Calculated properties

| Compound | Symmetry | Case | Method | Remark | Result | lab value |
|---|---|---|---|---|---|---|
| tetragonal CaRh2GaGe | I4mm, tetragonal | - | MACE-MPA-0 (machine-learned potential) | - | bulk modulus B0 79 GPa | - |
| wolframite-type FeMoO4 | - | - | PET-OMat-S (machine-learned potential) | - | lowest zone-center optical phonon frequency (negative if imaginary) 101.8 1/cm | - |
| hexagonal MgTi5(11-20) slab | P-6m2, hexagonal | 8.8 Å thick | SG4 | doubtful: it includes the strain energy of another functional's geometry | surface energy per unit area 1.83 J/m^2 | - |
| tetragonal CoNiCu3Al5 | P4mm, tetragonal | - | PET-OMat-S (machine-learned potential) | - | lowest zone-center optical phonon frequency (negative if imaginary) 82.32 1/cm | - |
| ZrMoSi4C6 | Pmm2 | neutral Zr vacancy, 48-atom cell | r2SCAN | - | density of electronic states g(E) within roughly 0.4 eV on either side of the Fermi level 0.183 states/eV per atom | - |
| Sc3HfCu2 | P4/mmm | neutral Cu vacancy, 24-atom cell, from the pure elements | r2SCAN | - | formation energy E_f 1.27 eV | - |
| trigonal TaSi2 | P3_112, trigonal | - | SCAN+rVV10 | - | density of electronic states g(E) within roughly 0.4 eV on either side of the Fermi level 0.290 states/eV per atom | - |
| tetragonal ordered Mg0.5Zn0.5O | P-4m2, tetragonal | - | r2SCAN+D3(BJ)-ATM | - | computed band gap Eg 2.26 eV | Mg0.5Zn0.5O (alloy, P63mc): band gap = 4.5 eV (film) |
| IrPtGe2 | P21/m | (010) surface, 7.4 Å film | HSE06 | - | density of electronic states g(E) within roughly 0.2 eV on either side of the Fermi level 0.365 states/eV per atom | - |
| monoclinic Ba3Sc2Sb4 | C2/m, monoclinic | neutral Sb vacancy (3-fold site), cell size N_atoms = 36 | r2SCAN | - | average nearest-neighbor outward relaxation at the defect site -0.076 Å; greatest distance moved by any host atom 0.261 Å | - |
| RhIn2 | Fm-3m | (311) surface, 11.4 Å film | r2SCAN+SOC | doubtful | density of electronic states g(E) within roughly 0.2 eV on either side of the Fermi level 0.537 states/eV per atom | - |
| tetragonal WPd2 | I4/mmm, tetragonal | - | EAM (force field) | - | modulus of rigidity (Hill average) 28.63 GPa; E_Hill 80.68 GPa; elastic stiffness coefficient c11 232.2 GPa; elastic stiffness coefficient c12 88.07 GPa; elastic stiffness coefficient c13 129.1 GPa; elastic stiffness coefficient c33 176.8 GPa | - |
| CdI2-type SiS2 | P-3m1, trigonal | - | HSE06+D3(BJ) | - | computed band gap Eg 2.24 eV | - |
| chalcopyrite CdSiAs2 | I-42d | Fe substituting for Si, 25% Fe | N12 | doubtful: the moment doesn't fit the electron count, so bands are partly filled on this k-mesh | total spin magnetic moment of the cell 2.209 μ_B; maximum local spin moment 2.102 μ_B | - |
| hexagonal MgCuP(10-10) slab | P6_3mc, hexagonal | 10.2 Å thick | LDA | - | work function 4.62 eV | - |
| tetragonal NbIr8(100) slab | I4/mmm, tetragonal | 8.2 Å thick | r2SCAN | - | computed band gap Eg 0.00 eV | - |